First-principles data

At the PET-MAD-S 1.6 (machine-learned potential) level, tetragonal Ba2SbI (#123) shows a modulus of rigidity (Hill average) of 15.19 GPa, a Young's modulus E in the Hill approximation of 38.64 GPa, an elastic stiffness constant C11 of 45.45 GPa, an elastic stiffness constant C12 of 25.16 GPa, an elastic stiffness constant C13 of 6.67 GPa and an elastic stiffness constant C33 of 88.90 GPa.
At the MACE-MPA-0 (machine-learned potential) level, orthorhombic Co2PtPd3Ni6 (#25) shows a modulus of rigidity (Hill average) of 81.47 GPa, a Young's modulus E in the Hill approximation of 214.6 GPa, a Poisson's ratio from the Hill-averaged bulk and shear moduli of 0.317, a longitudinal sound velocity vl (polycrystalline) of 5.301 km s⁻¹, an isotropic aggregate VS of 2.743 km s⁻¹ and a Debye temperature from elastic constants of 393.1 K.
At the MACE-MPA-0 (machine-learned potential) level, tetragonal MgCo4O5 (#82) shows a modulus of rigidity (Hill average) of 53.42 GPa, a Young's modulus E in the Hill approximation of 144.2 GPa, an elastic stiffness constant C11 of 216.4 GPa, an elastic stiffness constant C12 of 122.5 GPa, an elastic stiffness constant C13 of 142.0 GPa and an elastic stiffness constant C33 of 196.6 GPa.
According to PBE+SOC, rocksalt BaS (#225) has a modulus of rigidity (Hill average) of 24.96 GPa, a Young's modulus E in the Hill approximation of 62.72 GPa, an elastic stiffness constant C11 of 94.14 GPa, an elastic stiffness constant C12 of 17.26 GPa, an elastic stiffness constant C44 of 18.57 GPa and a Poisson's ratio from the Hill-averaged bulk and shear moduli of 0.256.
According to Stillinger-Weber (force field), trigonal Cd2HgS3 (#156) has a modulus of rigidity (Hill average) of 35.15 GPa, a Young's modulus E in the Hill approximation of 89.00 GPa, an elastic stiffness constant C11 of 113.5 GPa, an elastic stiffness constant C12 of 39.57 GPa, an elastic stiffness constant C13 of 36.74 GPa and an elastic stiffness constant C33 of 117.9 GPa.
According to PBE, cubic LiIn3 (#221) (on the lattice of YIn3) has a modulus of rigidity (Hill average) of 8.20 GPa, a Young's modulus E in the Hill approximation of 22.28 GPa, an elastic stiffness constant C11 of 38.17 GPa, an elastic stiffness constant C12 of 20.15 GPa, an elastic stiffness constant C44 of 7.70 GPa and a Poisson's ratio from the Hill-averaged bulk and shear moduli of 0.358.
At the EAM (force field) level, tetragonal CoCuAg2 (#123) shows a modulus of rigidity (Hill average) of 43.16 GPa, a Young's modulus E in the Hill approximation of 117.0 GPa, an elastic stiffness constant C11 of 206.3 GPa, an elastic stiffness constant C12 of 81.14 GPa, an elastic stiffness constant C13 of 120.3 GPa and an elastic stiffness constant C33 of 158.3 GPa.
At the PET-MAD-S 1.6 (machine-learned potential) level, Zn2STe (P3m1) shows a modulus of rigidity (Hill average) of 28.17 GPa, a Young's modulus E in the Hill approximation of 72.69 GPa, an elastic stiffness constant C11 of 95.64 GPa, an elastic stiffness constant C12 of 40.11 GPa, an elastic stiffness constant C13 of 33.96 GPa and an elastic stiffness constant C33 of 112.8 GPa.
When GaAs (F-43m) is measured, the Poisson's ratio is 0.24, the longitudinal speed of sound is 5.24 km/s and the transverse speed of sound is 3.35 km/s (300 K). When GaAs (zincblende, F-43m) is measured, the shear modulus is 48.8 GPa (isotropic polycrystal average) and the Young's modulus is 120 GPa. According to GFN1-xTB (tight binding), hexagonal GaAs (#194) has a modulus of rigidity (Hill average) of 16.40 GPa, a Young's modulus E in the Hill approximation of 45.41 GPa, an energy relative to zinc blende of 257.4 meV/atom, a Poisson's ratio from the Hill-averaged bulk and shear moduli of 0.385, a longitudinal sound velocity vl (polycrystalline) of 3.797 km s⁻¹ and an isotropic aggregate VS of 1.644 km s⁻¹.
According to GFN1-xTB (tight binding), Ga3Al3P5As (Pmm2) has a modulus of rigidity (Hill average) of 33.82 GPa, a Young's modulus E in the Hill approximation of 85.47 GPa, a Poisson's ratio from the Hill-averaged bulk and shear moduli of 0.263, a Vickers hardness (empirical model) of 5.107 GPa, a longitudinal sound velocity vl (polycrystalline) of 5.678 km s⁻¹ and an isotropic aggregate VS of 3.218 km s⁻¹.
At the SevenNet-0 (machine-learned potential) level, trigonal Cr2MnAs3 (#164) shows a modulus of rigidity (Hill average) of 33.30 GPa, a Young's modulus E in the Hill approximation of 85.74 GPa, an elastic stiffness constant C11 of 104.3 GPa, an elastic stiffness constant C12 of 57.74 GPa, an elastic stiffness constant C13 of 45.99 GPa and an elastic stiffness constant C33 of 98.78 GPa.
According to EAM (force field), rhombohedral AgCu2Ti2 (#160) has a modulus of rigidity (Hill average) of 32.41 GPa, a Young's modulus E in the Hill approximation of 87.83 GPa, an elastic stiffness constant C11 of 164.3 GPa, an elastic stiffness constant C12 of 79.45 GPa, an elastic stiffness constant C13 of 63.03 GPa and an elastic stiffness constant C33 of 170.2 GPa.
According to MACE-MPA-0 (machine-learned potential), TiAl3O6 (R3) has a modulus of rigidity (Hill average) of 110.8 GPa, a Young's modulus E in the Hill approximation of 283.7 GPa, an elastic stiffness constant C11 of 408.2 GPa, an elastic stiffness constant C12 of 168.8 GPa, an elastic stiffness constant C13 of 119.2 GPa and an elastic stiffness constant C33 of 327.0 GPa.
At the EAM (force field) level, tetragonal Co2PtNi5 (#123) shows a modulus of rigidity (Hill average) of 71.27 GPa, a Young's modulus E in the Hill approximation of 190.0 GPa, an elastic stiffness constant C11 of 245.6 GPa, an elastic stiffness constant C12 of 166.3 GPa, an elastic stiffness constant C13 of 162.6 GPa and an elastic stiffness constant C33 of 232.0 GPa.
At the PET-OMAD-S (machine-learned potential) level, cubic Rb2MoO4 (#227) shows a modulus of rigidity (Hill average) of 18.66 GPa, a Young's modulus E in the Hill approximation of 47.51 GPa, an elastic stiffness constant C11 of 71.04 GPa, an elastic stiffness constant C12 of 16.82 GPa, an elastic stiffness constant C44 of 14.47 GPa and a Poisson's ratio from the Hill-averaged bulk and shear moduli of 0.273.
According to PET-OMat-S (machine-learned potential), orthorhombic Ag2Cu2In3Sn (#25) has a modulus of rigidity (Hill average) of 9.65 GPa and a Young's modulus E in the Hill approximation of 27.37 GPa.
According to MACE-MPA-0 (machine-learned potential), AlInGa2O6 (P-3m1) has a modulus of rigidity (Hill average) of 71.00 GPa, a Young's modulus E in the Hill approximation of 187.7 GPa, an elastic stiffness constant C11 of 268.4 GPa, an elastic stiffness constant C12 of 174.9 GPa, an elastic stiffness constant C13 of 106.2 GPa and an elastic stiffness constant C33 of 273.3 GPa.
At the SevenNet-l3i5 (machine-learned potential) level, NbAs2O6 (Pbca) shows a modulus of rigidity (Hill average) of 37.40 GPa, a Young's modulus E in the Hill approximation of 95.13 GPa, a Poisson's ratio from the Hill-averaged bulk and shear moduli of 0.272, a longitudinal sound velocity vl (polycrystalline) of 5.245 km s⁻¹, an isotropic aggregate VS of 2.937 km s⁻¹ and a Debye temperature from elastic constants of 399.9 K.
According to r2SCAN, rhombohedral InBPSb (#160) (at 3 GPa) has a modulus of rigidity (Hill average) of 50.69 GPa, a Young's modulus E in the Hill approximation of 128.1 GPa, an elastic stiffness constant C11 of 161.6 GPa, an elastic stiffness constant C12 of 49.82 GPa and an elastic stiffness constant C13 of 45.59 GPa.
In experiments on CdSe (P63mc), the shear modulus is 15.3 GPa, the Young's modulus is 50 GPa, the C11 is 74.1 GPa (hexagonal, single crystal, 298 K), the C12 is 45.16 GPa (hexagonal, single crystal, 298 K), the C13 is 39.3 GPa (single crystal, 298 K) and the C33 is 84.5 GPa (at room temperature, on a single crystal). According to SevenNet-0+D3(BJ) (machine-learned potential), wurtzite CdSe (P63mc) has a modulus of rigidity (Hill average) of 11.37 GPa, a Young's modulus E in the Hill approximation of 31.74 GPa, an elastic stiffness constant C11 of 66.53 GPa, an elastic stiffness constant C12 of 46.13 GPa, an elastic stiffness constant C13 of 38.77 GPa and an elastic stiffness constant C33 of 74.36 GPa.
In the lab, Cu (Fm-3m) shows a shear modulus of 48 GPa (polycrystal, 293 K), a Young's modulus of 124 GPa (fcc), a C11 of 168 GPa (fcc, single crystal), a C12 of 120.9 GPa (fcc, 300 K, electromagnetic acoustic resonance), a C44 of 75.42 GPa (295 K, reviewed average of published adiabatic measurements) and a Poisson's ratio of 0.35 (fcc, 293 K). At the PBE level, fcc Cu (remark: doubtful) shows a modulus of rigidity (Hill average) of 52.13 GPa, a Young's modulus E in the Hill approximation of 139.4 GPa, an elastic stiffness constant C11 of 178.8 GPa, an elastic stiffness constant C12 of 124.8 GPa, an elastic stiffness constant C44 of 80.80 GPa and a Poisson's ratio from the Hill-averaged bulk and shear moduli of 0.337.
At the MACE-MPA-0 (machine-learned potential) level, tetragonal CdPdO2 (#123) shows a modulus of rigidity (Hill average) of 36.69 GPa, a Young's modulus E in the Hill approximation of 101.6 GPa, an elastic stiffness constant C11 of 301.1 GPa, an elastic stiffness constant C12 of 172.7 GPa, an elastic stiffness constant C13 of 74.88 GPa and an elastic stiffness constant C33 of 176.0 GPa.
At the SevenNet-0 (machine-learned potential) level, Ta3Hf2ZrSb2 (Pm) shows a modulus of rigidity (Hill average) of 42.17 GPa and a Young's modulus E in the Hill approximation of 115.3 GPa.
At the PET-OMAD-S (machine-learned potential) level, monoclinic YScIn2N4 (#6) shows a modulus of rigidity (Hill average) of 95.03 GPa, a Young's modulus E in the Hill approximation of 241.2 GPa, a Poisson's ratio from the Hill-averaged bulk and shear moduli of 0.269, a longitudinal sound velocity vl (polycrystalline) of 6.607 km s⁻¹, an isotropic aggregate VS of 3.715 km s⁻¹ and a Debye temperature from elastic constants of 528.2 K.
At the PET-MAD-S 1.6 (machine-learned potential) level, Na4LiBr5 (I4/mmm) shows a modulus of rigidity (Hill average) of 14.15 GPa, a Young's modulus E in the Hill approximation of 35.23 GPa, an elastic stiffness constant C11 of 40.00 GPa, an elastic stiffness constant C12 of 17.30 GPa, an elastic stiffness constant C13 of 11.02 GPa and an elastic stiffness constant C33 of 48.52 GPa.
According to PET-OMat-S (machine-learned potential), rhombohedral CrNbCN (#160) has a modulus of rigidity (Hill average) of 71.02 GPa, a Young's modulus E in the Hill approximation of 195.0 GPa, an elastic stiffness constant C11 of 461.8 GPa, an elastic stiffness constant C12 of 187.7 GPa, an elastic stiffness constant C13 of 165.5 GPa and an elastic stiffness constant C33 of 363.2 GPa.
According to PET-OMat-S (machine-learned potential), tetragonal RbLi2CaSe4 (#107) has a modulus of rigidity (Hill average) of 15.52 GPa, a Young's modulus E in the Hill approximation of 40.21 GPa, an elastic stiffness constant C11 of 69.21 GPa, an elastic stiffness constant C12 of 29.37 GPa, an elastic stiffness constant C13 of 15.43 GPa and an elastic stiffness constant C33 of 46.59 GPa.
At the PBE level, cubic La2Si2O7 (#227) shows a modulus of rigidity (Hill average) of 91.07 GPa, a Young's modulus E in the Hill approximation of 235.8 GPa, an elastic stiffness constant C11 of 297.8 GPa, an elastic stiffness constant C12 of 137.8 GPa and an elastic stiffness constant C44 of 99.31 GPa.
At the PET-MAD-S 1.6+D3(BJ) (machine-learned potential) level, rhombohedral ordered In0.8Al0.2As (#160) shows a modulus of rigidity (Hill average) of 26.87 GPa, a Young's modulus E in the Hill approximation of 70.24 GPa, an elastic stiffness constant C11 of 101.9 GPa, an elastic stiffness constant C12 of 43.20 GPa, an elastic stiffness constant C13 of 35.38 GPa and an elastic stiffness constant C33 of 114.4 GPa.
According to MACE-MPA-0 (machine-learned potential), monoclinic B2Al2N3P (#6) has a modulus of rigidity (Hill average) of 70.53 GPa, a Young's modulus E in the Hill approximation of 184.0 GPa, a Poisson's ratio from the Hill-averaged bulk and shear moduli of 0.304, a longitudinal sound velocity vl (polycrystalline) of 9.004 km s⁻¹, an isotropic aggregate VS of 4.778 km s⁻¹ and a Debye temperature from elastic constants of 738.3 K.
Experimentally, GaP (F-43m) has a shear modulus of 56.5 GPa, a Young's modulus of 142 GPa, a C11 of 141.2 GPa (zincblende, single crystal, 300 K, n-type, 1-8e16 cm-3), a C12 of 62.53 GPa (zincblende, single crystal, 300 K, n-type, 1-8e16 cm-3) and a C44 of 70.47 GPa (zincblende, single crystal, 300 K, n-type, 1-8e16 cm-3). At the r2SCAN level, zincblende GaP shows a modulus of rigidity (Hill average) of 57.42 GPa, a Young's modulus E in the Hill approximation of 141.7 GPa, an elastic stiffness constant C11 of 140.0 GPa, an elastic stiffness constant C12 of 62.83 GPa and an elastic stiffness constant C44 of 74.95 GPa.
According to PET-OMAD-S (machine-learned potential), orthorhombic GeSi11 (#25) has a modulus of rigidity (Hill average) of 49.52 GPa, a Young's modulus E in the Hill approximation of 124.6 GPa, a Poisson's ratio from the Hill-averaged bulk and shear moduli of 0.258, a Vickers hardness (empirical model) of 7.478 GPa, a longitudinal sound velocity vl (polycrystalline) of 7.630 km s⁻¹ and an isotropic aggregate VS of 4.356 km s⁻¹.